First-principles data

Sn3In10Tl2Te19 (C2)
functional: HSE
calculated band gap: 1.41 eV

CdCaSi (F-43m), temperature: 300
functional: r2SCAN+rVV10
largest principal value of the r2SCAN BTE lattice thermal conductivity tensor at room temperature: 4.38 W/(m K)
direction-averaged phonon thermal conductivity of the isotopically pure crystal at room temperature from the Boltzmann transport equation with r2SCAN: 4.45 W/(m K)
four-phonon contribution to the total scattering rate of heat-carrying phonons at room temperature (dispersion-corrected r2SCAN): 10 %
Λ at κ_cum/κL = 0.5 (r2SCAN phonon BTE, 300 K): 104.2 nm
r2SCAN-BTE κl ∥ a at room temperature: 4.38 W/(m K)
κph(300 K) parallel to b from the Peierls–Boltzmann equation at the r²SCAN level: 4.38 W/(m K)

Bi2Sn2Ca7 (R-3m), temperature: 300
functional: r²SCAN
largest principal value of the r2SCAN BTE lattice thermal conductivity tensor at room temperature: 1.79 W/(m K)
direction-averaged phonon thermal conductivity of the isotopically pure crystal at room temperature from the Boltzmann transport equation with r2SCAN: 1.65 W/(m K)
relative weight of four-phonon processes in the scattering of heat-conducting phonons at room temperature (r2SCAN Boltzmann transport): 6.4 %
Λ at κ_cum/κL = 0.5 (r2SCAN phonon BTE, 300 K): 16.2 nm
r2SCAN-BTE κl ∥ a at room temperature: 1.79 W/(m K)
κph(300 K) parallel to b from the Peierls–Boltzmann equation at the r²SCAN level: 1.79 W/(m K)

TaAlO4 (I41md), temperature: 300
functional: r²SCAN
lattice thermal conductivity along [001] at room temperature obtained by solving the BTE with r2SCAN force constants: 10.49 W/(m K)
experiment: TaAlO4 (C2/m): thermal conductivity 3.9 W/(m K) (polycrystal, 94.5% dense, 298 K, laser flash with DSC heat capacity)

Mg2B2O (R-3m)
functional: DFT-LDA
elastic shear modulus: 114 GPa
Young's modulus: 276 GPa

γ-TeO2, wavelength: 193
functional: HSE
refractive index n at 193 nm from the HSE06 band structure: 2.19
Δn at 193 nm (HSE06 bands): 0.374

GaBeBO4 (I212121)
functional: r²SCAN
elastic shear modulus: 101 GPa
Young's modulus: 261 GPa

Al4CuO8H3 (R-3m)
functional: HSE
calculated min. direct gap: 4.19 eV

In4GaN5 (I-4)
functional: r2SCAN+rVV10
density ρ: 6.84 g cm⁻³
decomposition energy (negative if stable): 27 meV atom⁻¹
E_coh per atom: 4.00 eV/atom

Al3AgSb2Te2 (P-4m2)
functional: r²SCAN
ion-clamped dielectric constant (r²SCAN): 8.79

MnPb2O4 (P-421c)
functional: r2SCAN+U
atomic volume: 15.3 Å^3/atom
experiment: volume 14.98 Å³/atom (diffraction)

marcasite-type RuTe2, carriers: electrons
functional: full matrix elements in PBEsol, on HSE06's bands
electron mobility μe (full matrix elements): 120 cm²/Vs

ordered Ga0.75Al0.25Sb0.5As0.5 (P-4m2), (001)-oriented surface
functional: r2SCAN+rVV10
surface formation energy: 0.93 J/m^2

ZrPbO3 (R3c)
functional: r²SCAN
remark: without LO-TO splitting
highest Γ-point phonon frequency: 786 1/cm

InCs3Sb2 (Ibam)
functional: r2SCAN+rVV10
density ρ: 4.54 g cm⁻³
decomposition energy (negative if stable): -3 meV atom⁻¹
E_coh per atom: 2.36 eV/atom

ordered Mg0.5Zn0.5O (P4/mmm), temperature: 300, grain: 20
functional: Boltzmann equation in PET-MAD, on a structure that the potential relaxed and DFT didn't
MLIP-BTE ⟨κ_lat⟩ at room temperature: 16.60 W/(m K)
largest principal value of the lattice thermal conductivity tensor at room temperature (machine learning interatomic potential, phonon BTE): 18.04 W/(m K)
MLIP-BTE phonon thermal conductivity at room temperature, minimised over all directions: 13.71 W/(m K)
κL,max/κL,min at room temperature (MLIP, BTE): 1.32
mean lattice contribution to the thermal conductivity at room temperature with all elements monoisotopic (Boltzmann equation, machine-learnt potential): 17.02 W/(m K)
mean frequency-normalised phonon linewidth at room temperature from MLIP-based Boltzmann transport: 2.57 %

ZnPd2 (I4/mmm), (105)-oriented surface
functional: DFT-LDA
surface formation energy: 1.94 J/m^2

Ag2PtH2 (Cmcm)
functional: r2SCAN+rVV10
atomic volume: 12.0 Å^3/atom

CsLu4Ga3Hf2O15 (P3), (0001) surface
functional: r²SCAN
surface formation energy: 0.24 J/m^2

PdSbTe (P213)
functional: r2SCAN+rVV10
calculated band gap: 0.00 eV
experiment: PdSbTe (cobaltite type): band gap 0 eV (a metal, no gap)

AgReO4 (I41/a)
functional: r2SCAN+rVV10
magnetization M: 0.00 μ_B/atom

Ti2NbSi (Cmcm)
functional: r²SCAN
formation energy: -0.51 eV/atom

Be3SrO4 (P-62c)
functional: r²SCAN
density ρ: 3.65 g cm⁻³
decomposition energy (negative if stable): -10 meV atom⁻¹
E_coh per atom: 6.06 eV/atom

α-MgH2 (P42/mnm)
functional: an optimally tuned hybrid (PBE-based)
calculated smallest vertical gap minus fundamental gap at the optimally tuned hybrid level: 1.01 eV
optimally tuned short-range exact-exchange fraction: 45.3 %
quadratic spread of the Wannier function used to tune the functional: 1.21 Å²